{"formula": "Ag2Mn9Tm", "sg": "P63/mmc", "xc": "DFT-PBE", "remark": "4f levels left out", "calculated gap between occupied and unoccupied bands at the sampled k-points (may overestimate the band gap, reported as 0 below 0.1 eV) [eV]": 0.00}
{"formula": "marcasite-type FeSe2", "sg": "Pnnm", "xc": "DFT-PBE", "remark": "doubtful", "longest Fe bond length in the first coordination shell [angstrom]": 2.378}
{"formula": "ordered Ga0.5Al0.5N", "sg": "P3m1", "case": "(0001) in-plane biaxial strain of +1.6%", "xc": "DFT-PBEsol", "average electron effective mass [m0]": 0.24}
{"formula": "Ga2Pt3Zn3", "sg": "Pmm2", "case": "using the Pt3Cd3Ga2 cell parameters", "xc": "DFT-PBEsol", "electronic density of states near the Fermi level (within about 0.2 eV) [states/eV per atom]": 0.347}
{"formula": "CdO8W2Zn", "sg": "P2", "xc": "DFT-PBE", "remark": "without LO-TO splitting", "highest Γ-point phonon frequency [cm⁻¹]": 869}
{"formula": "GeSi5", "sg": "P3m1", "xc": "Tersoff (force field)", "volume [Å3/atom]": 20}
{"formula": "BaFe2Se4", "sg": "P6322", "xc": "DFT-PBEsol", "density ρ [g cm⁻³]": 4.725, "avg. NN distance rNN [angstrom]": 2.453, "cell parameter a [angstrom]": 6.302, "c-axis length [angstrom]": 11.54, "Se-site bond length averaged over the 2 nearest neighbours [angstrom]": 2.292}
{"formula": "Al2NP", "sg": "P3m1", "case": "+1.2% biaxial strain in the (10-10) plane", "xc": "PET-MAD-S 1.6 (machine-learned potential)", "volume [Å3/atom]": 15}
{"formula": "TiO2", "sg": "P42/nmc", "case": "on the lattice of HfO2", "xc": "DFT (r2SCAN)", "remark": "without LO-TO splitting", "highest Γ-point phonon frequency [cm⁻¹]": 589, "expt.": "unstrained TiO2 (rutile, P42/mnm): highest zone-centre phonon 826 cm⁻¹ (Raman)"}
{"formula": "BiSb3Se6", "sg": "R3m", "xc": "revPBE+D3", "volume [Å3/atom]": 28}
{"formula": "As2HfLi5N", "sg": "P4/mmm", "xc": "MACE-MPA-0 (machine-learned potential)", "volume [Å3/atom]": 15}
{"formula": "Mg5Se6Zn", "sg": "R3", "xc": "DFT-PBE", "hole conductivity effective mass (directional harmonic mean) [m0]": 0.498}
{"formula": "ordered WS0.25Se1.75", "sg": "P3m1", "case": "(0001) in-plane biaxial strain of -1.2%", "xc": "PBE+D3(BJ)", "hole conductivity effective mass (directional harmonic mean) [m0]": 1.075, "energy difference ΔE with respect to the unstrained lattice [meV atom⁻¹]": 4.484, "mean in-plane stress (negative in compression) [GPa]": -3.040}
{"formula": "cotunnite-type CaH2", "sg": "Pnma", "case": "(010) in-plane biaxial strain of -0.8%", "xc": "DFT-PBE", "εs": 11}
{"formula": "AlCu", "sg": "R-3m", "case": "+0.5% strain applied along the [0001] axis", "xc": "PET-OMAD-S (machine-learned potential)", "volume [Å3/atom]": 13, "expt.": "unstrained AlCu (C2/m): volume 14.03 Å³/atom (diffraction)"}
{"formula": "CoTi", "sg": "Pm-3m", "xc": "DFT-PBEsol", "remark": "doubtful", "spin polarization around the Fermi energy [%]": 16.33}